- AlGaO$_3$ (Cm), uniaxial ε_[001] = +1.6%, ε$_⊥$ = 0: PBEsol calculated minimum direct energy gap 3.170 eV; vs experiment: AlGaO3 (alloy, R-3c): band gap = 6.45 eV (film, XPS energy-loss onset)
- CuZn3O4 (Cm): SevenNet-l3i5 (machine-learned potential) lowest Γ-point phonon frequency excluding acoustic modes (imaginary reported as negative) 67.11 cm^-1